[PET-OMat-S (machine-learned potential)] Sc2Ni2GeSi (P-6m2): volume per atom = 15 Å³ per atom
[HSE06] ZnInAsS (R3m): volume per atom = 24 Å³ per atom
[SevenNet-l3i5 (machine-learned potential)] MgScCu₂ (Fm3̄m, no. 225), +2% biaxial strain in the (111) plane: volume per atom = 16 Å³ per atom
[PBEsol+U] InVO₄ (I4₁/a, no. 88): volume per atom = 11 Å³ per atom; vs measured: InVO4 (Cmcm): volume = 13.53 Å³/atom (diffraction)